- monoclinic GeSn4 (space group #12), As atom occupying a Sn lattice site (site 3 of 4), 1 of 24 replaced: PBE density of states N(E) averaged over approximately E_F ± 0.4 eV 0.151 states/eV per atom
- rhombohedral AlYO3 (space group #167), (11-20) facet, 10.5-Å-thick slab: PBE0@PBE calculated min. direct gap 6.538 eV
- Ta2VC3 (space group P-3m1), neutral Ta-on-V antisite, 24-atom cell, from the pure elements: PBE defect formation enthalpy ΔH_f -0.29 eV
- orthorhombic Ge7Si (space group #31), neutral Ge vacancy (site 6 of 7), 32-site supercell, μ_Ge at the Ge-rich limit: r2SCAN (remark: doubtful: it includes the strain energy of another functional's geometry) defect formation enthalpy ΔH_f 2.64 eV
- WSeS (space group C2/m), neutral Se interstitial, 24-atom cell, from the pure elements: LDA (remark: doubtful: it includes the strain energy of another functional's geometry) defect formation enthalpy ΔH_f 2.96 eV
- rhombohedral HfSiC2 (space group #160), (11-20) facet, 8.3-Å-thick slab: WC electron affinity χ 2.87 eV
- CaC2 (space group Cmcm), (001) surface, 4.8 Å film: LDA density of states N(E) averaged over approximately E_F ± 0.2 eV 0.680 states/eV per atom
- wurtzite CdS (space group P63mc), (10-10) surface, 14.6 Å film: PBE electron affinity χ 4.62 eV [measured: CdS (P63mc): electron affinity 4.5 eV (n-type)]
- CuAu-I ordered GaInAs2, Pb atom occupying a Ga lattice site, 1 of 8 replaced: r2SCAN (remark: doubtful) substitution energy 1.45 eV
- rhombohedral SnSrO3 (space group #148): r2SCAN lattice constant a 5.621 Å, lattice constant c 16.22 Å
- orthorhombic InSc3YN5 (space group #44), (010) facet, 9.2-Å-thick slab: PBEsol surface energy σ 1.10 J m⁻²
- zinc-blende ZnS (space group F-43m), (110) surface, 9.5 Å film: r2SCAN+rVV10 (remark: doubtful: it includes the strain energy of another functional's geometry) surface energy σ 0.69 J m⁻²
- LiAg (space group I41/amd), (001) surface, 6.0 Å film: PBE (remark: doubtful) density of states N(E) averaged over approximately E_F ± 0.2 eV 0.387 states/eV per atom
- monoclinic Ge3Si3N8 (space group #5), neutral N vacancy (site 3 of 4), 28-atom supercell: PBE (remark: doubtful) net μ_spin per cell 1 Bohr magnetons
- trigonal TaSiC2 (space group #156): r2SCAN density of states N(E) averaged over approximately E_F ± 0.4 eV 0.223 states/eV per atom
- TiCoNiAl (space group P4mm), (110) surface, 8.3 Å film: PET-OMat-S (machine-learned potential) surface energy σ 1.63 J m⁻²
- monoclinic HfO2: r2SCAN+D3(BJ) volume 11.4 Å³ per atom [measured: volume 11.53 Å³/atom (diffraction)]
- LaRhAs (space group I41md): r2SCAN lattice constant a 4.199 Å, lattice constant c 14.98 Å [measured: a = 4.187, c = 14.95 Å (diffraction)]
- alpha-Rh2O3, (0001) facet, 4.7-Å-thick slab: revTPSS work function φ 5.05 eV
- Zn3In2S6 (space group P3m1), neutral Zn vacancy (site 3 of 3), 33-atom cell: optB88-vdW (remark: doubtful: the moment doesn't fit the electron count, so bands are partly filled on this k-mesh) net μ_spin per cell 0.834 Bohr magnetons, maximum local spin moment 0.057 Bohr magnetons
- orthorhombic AlGa4P5 (space group #44), (100) facet, 7.8-Å-thick slab: PBE surface energy σ 0.78 J m⁻²
- orthorhombic GaInPAs (space group #31), (100) facet, 8.3-Å-thick slab: PBE electron affinity χ 3.91 eV
- trigonal Zn3CdO4 (space group #156), Al atom occupying a Zn lattice site (site 2 of 3), 16.7% Al doping: LDA lattice constant a 3.208 Å, lattice constant c 11.16 Å, mean dopant-site bond length (CN = 4) 1.854 Å, volumetric strain based on volume per atom 0.348 %
- triclinic Ga4InSc3N8 (space group #1): PBE (remark: doubtful: it includes the strain energy of another functional's geometry) mixing enthalpy with respect to Cm InGaN2 and Cm ScGaN2 2.351 meV/atom
- trigonal VNbC (space group #156), (11-20) facet, 7.6-Å-thick slab: LDA work function φ 3.26 eV
- trigonal TaHfS3Se (space group #156), neutral S vacancy (site 1 of 3), 24-atom cell, μ_i = μ_i(pure element): PBE+D3(BJ) defect formation enthalpy ΔH_f 3.91 eV
- rock-salt LuS (space group #225): PBE+D3(BJ) density of states N(E) averaged over approximately E_F ± 0.4 eV 0.375 states/eV per atom, Hill-averaged shear modulus G_H 51.11 GPa, Hill-averaged Young's modulus 133.3 GPa, elastic stiffness c11 300.4 GPa, elastic stiffness c12 19.83 GPa, elastic stiffness c44 21.86 GPa
- AlSb: r2SCAN calculated E_g 1.49 eV [measured: band gap 1.6 eV (sphalerite, 298 K)]
- orthorhombic TiGe2SiO8 (space group #59): rigid-ion Morse (force field) θ_D from the mean sound velocity 843.9 K
- trigonal W4S7Se (space group #156), neutral S on the Se site, 48-atom cell, μ_i = μ_i(pure element): PBE (remark: doubtful: it includes the strain energy of another functional's geometry) defect formation enthalpy ΔH_f -0.69 eV
- GeCr2SiSe6, two-dimensional crystal: LDA (remark: doubtful) ionization potential (IP) 5.82 eV
- monoclinic AlInO3 (space group #8): PBE CBM effective mass 0.26 m_e